Simulation summary

With PBEsol, we obtain for rock-salt ZrC in Fm-3m (at 4 GPa) (remark: without LO-TO splitting) a highest optical phonon frequency at Γ of 456 1/cm. As measured, ZrC (Fm-3m) at ambient pressure has a zone-centre TO phonon of 13 THz (zone-centre optical mode, TO and LO not distinguished).

Calculations on 3C-SiC in F-43m (at 8 GPa) with PBEsol (remark: without LO-TO splitting) yield a highest optical phonon frequency at Γ of 820 1/cm. When SiC (3C (zinc blende), F-43m) at ambient pressure is measured, the highest zone-centre phonon is 797.5 cm⁻¹ (292 K, FTIR reflectance).

Calculations on HfNiSi (hafnium nickel silicide) in F-43m, cubic with PBEsol (remark: without LO-TO splitting) yield a highest optical phonon frequency at Γ of 311 1/cm.

With r2SCAN, we obtain for omega-Ti (remark: without LO-TO splitting) a highest optical phonon frequency at Γ of 237 1/cm.

Calculations on MgGeN2 in P3m1, trigonal with LDA (remark: without LO-TO splitting) yield a highest optical phonon frequency at Γ of 826 1/cm.

Calculations on hcp La in P63/mmc, hexagonal with PET-OMat-S (machine-learned potential) (remark: without LO-TO splitting) yield a highest optical phonon frequency at Γ of 40 1/cm.

With PBEsol, we obtain for K3BrO in Pm-3m, cubic (remark: without LO-TO splitting) a highest optical phonon frequency at Γ of 246 1/cm.

Calculations on tetragonal rutile SnO2 (ε_biax = -1.5% in the (001) plane) with PBEsol (remark: without LO-TO splitting) yield a highest optical phonon frequency at Γ of 760 1/cm. Experiment gives unstrained SnO2 (rutile, P42/mnm) a highest zone-centre phonon of 776 cm⁻¹ (B2g Raman).

Calculations on NbCo2Al intermetallic in P4/mmm, tetragonal with MACE-MPA-0 (machine-learned potential) (remark: without LO-TO splitting) yield a highest optical phonon frequency at Γ of 318 1/cm.

Calculations on Zn3Ga2 intermetallic in R-3m, rhombohedral with MACE-MPA-0 (machine-learned potential) (remark: without LO-TO splitting) yield a highest optical phonon frequency at Γ of 162 1/cm.

Calculations on Li2CuSb (lithium copper antimonide) in F-43m, cubic with PBEsol (remark: without LO-TO splitting) yield a highest optical phonon frequency at Γ of 367 1/cm.

With PET-OMAD-S (machine-learned potential), we obtain for CaB6 (calcium boride) in Pm-3m, cubic (remark: without LO-TO splitting) a highest optical phonon frequency at Γ of 1256 1/cm. Measurements on it find a highest zone-centre phonon of 1279 cm⁻¹ (powder, Raman at ambient pressure).